[LAK] B2MnO6V (R-3) (remark: doubtful: it includes the strain energy of another functional's geometry): energy of formation = -2.58 eV/atom
[GGA-PBEsol] La2Li2O10Ti3 (I4/mmm), (110)-plane biaxial strain: +0.75%: lattice constant a = 3.842 Å, lattice constant c = 26.44 Å, density = 5.066 g/cm³, mean distance to the nearest neighbour = 1.980 Å, shortest distance from La to its first shell of neighbours = 2.515 Å, longest distance from La to its first shell of neighbours = 2.874 Å; vs observed: unstrained La2Li2O10Ti3 (I4/mmm): a = 3.83, c = 26.56 Å (powder X-ray diffraction)
[r²SCAN] InKTe2 (I4/mcm): calculated band gap = 1.36 eV
[revPBE] BST50 (BaSrTi2O6) (Fm-3m): calculated band gap = 1.90 eV; vs observed: Ba0.5Sr0.5TiO3 (alloy, Pm-3m): optical gap = 3.2 eV (film, spin-coated at 8000 rpm on Si, annealed at 850 C, Tauc plot from reflectance)
[HSE06] BaCl2 (Pnma), -2.25% biaxial strain in the (100) plane, other dimensions held: calculated smallest direct gap = 6.124 eV
[r²SCAN] BiLiO12V4 (P-1), at 7.5 GPa (remark: doubtful): mean electron mass = 2.15 m_e
[HSEsol] Sb2Te3, sheet: calculated smallest direct gap = 1.170 eV
[GGA-PBEsol] Hf2O8TiZr (Pmm2), (001)-plane biaxial strain: +2%: hole mass (harmonic mean over directions) = 2.405 m_e, energy relative to the unstrained cell = 4.862 meV/atom, mean in-plane stress, positive in tension = 1.964 GPa
[GGA-PBE] Co2Ga3Tb (Cmcm): lattice constant a = 9.241 Å, lattice constant b = 7.757 Å, lattice constant c = 5.337 Å
[HSE06] ordered Sc0.25Al0.75N (P-43m): calculated smallest direct gap = 4.980 eV
[GGA-PBEsol] β-nickel monoaluminide, in the IrAl lattice: density of states within about 0.2 eV of the Fermi level = 0.466 states/eV per atom, mean Fermi velocity = 6.905 10⁵ m/s, shear modulus (Hill average) = 52.23 GPa, Young's modulus (Hill average) = 131.9 GPa, elastic constant C11 = 128.6 GPa, elastic constant C12 = 74.87 GPa; vs observed: unstrained NiAl (Pm-3m): shear modulus = 71.5 GPa (polycrystal, 295 K), C11 = 211.5 GPa (single crystal); unstrained NiAl (B2, Pm-3m): Young's modulus = 206 GPa; unstrained NiAl (Pm-3m): C12 = 135.4 GPa (single crystal)
[HSE06@PBE] beryllium chloride (BeCl2) (Fm-3m): calculated smallest direct gap = 3.209 eV
[GW (G0W0@LDA)] wurtzite silicon carbide, ε_[1-100] = -2%, uniaxial: calculated smallest direct gap = 4.974 eV; vs observed: unstrained SiC (cubic, F-43m): smallest direct gap = 6.0 eV (300 K)
[GGA-PBEsol] Au2NiAg (F-43m) (remark: without LO-TO splitting): top optical phonon = 181 cm-1
[HSE06@PBE] boron nitride (BN) (P-6m2): calculated smallest direct gap = 5.876 eV; vs observed: BN (hexagonal (layered), P63/mmc): smallest direct gap = 6.42 eV (film, 300 K, photocurrent excitation spectroscopy)
[LDA] AgCo (Pm-3m): net moment = 0.77 μB/atom